Computed values

## hafnium zirconium vanadium nitride HfZr₂VN₄ in No. 99
MACE-MPA-0 (machine-learned potential) results
elastic stiffness c44: 91.41 GPa

## lutetium tantalum oxide LuTaO₄ in No. 31
DFT-PBEsol results
density: 5.545 g/cc
average nearest-neighbor distance: 1.929 Å
a: 3.966 Å
cell parameter along the b axis: 6.472 Å
lattice constant c: 9.797 Å
mean bond length between the Lu site and its 5 nearest neighbours: 2.140 Å
experiment: LuTaO4 (phase not stated): density = 9.75 g/cm³

## GeSi₃ in No. 31, +1.5% biaxial strain in the (001) plane, other dimensions held
HSE06@PBE results
calculated VBM–CBM gap: 0.96 eV

## tetradymite-type Sb₂SeTe₂ in No. 166, +3% uniaxial strain along [11-20]
DFT (LDA) results
volume per atom: 29.8 Å^3/atom
experiment: unstrained Sb2SeTe2 (R-3m): volume = 30.32 Å³/atom (302 K, diffraction)

## yttrium thallium zinc phosphide Y₃TlZnP₄ in No. 215, +1.6% biaxial strain in the (001) plane
WC results
volume per atom: 29.6 Å^3/atom

## TiTaSi2 in Pmm2
DFT-PBE results
remark: doubtful: it includes the strain energy of another functional's geometry
formation enthalpy: -0.39 eV per atom

## strontium palladium oxide Sr₂PdO₃ in No. 71, +2% uniaxial strain along [001], other dimensions held
WC results
strain energy: 4.669 meV per atom
tension-positive uniaxial stress: 4.890 GPa

## indium gallium nitride In₃GaN₄ in No. 12, +1.6% biaxial strain in the (001) plane, other dimensions held
DFT-PBE results
remark: doubtful: the gap is so narrow that the bands may be crossed or inverted
calculated VBM–CBM gap: 0.04 eV

## 1T-PtSe₂, +2.4% biaxial strain in the (0001) plane
DFT (LDA) results
lowest optical phonon frequency at Γ (imaginary shown as negative): 156.8 cm⁻¹

## AlB3As4 in Imm2, at 1.5 GPa
DFT (LDA) results
DOS within ~0.4 eV of E_F: 0.155 states/eV per atom

## magnesium aluminum nitride Mg₃Al₂N₄ in No. 15, +3% biaxial strain in the (100) plane, other dimensions held
DFT-PBE results
average nearest-neighbor distance: 2.027 Å
shortest Al–neighbor distance in the first coordination shell: 1.909 Å
maximum first-shell Al–neighbour separation r_max: 1.972 Å

## TlCl in Fm-3m, +1.5% uniaxial strain along [001]
DFT-PBE results
calculated min. direct gap: 2.576 eV
experiment: unstrained TlCl (Pm-3m): smallest direct gap = 3.42 eV

## W-Os-Al compound WOs₂Al in No. 225
PET-OMat-S (machine-learned potential) results
volume per atom: 14.7 Å^3/atom

## yttrium cobalt germanide YCo₆Ge₆ in No. 191
DFT-PBE results
formation enthalpy: -0.34 eV per atom

## GaAl₃As₃Sb in No. 46
DFT-PBEsol results
formation enthalpy: -0.30 eV per atom

## Mn-Au compound Mn₂Au in No. 139
DFT (LDA) results
remark: not the ground state; doubtful: it includes the strain energy of another functional's geometry
formation enthalpy: 0.49 eV per atom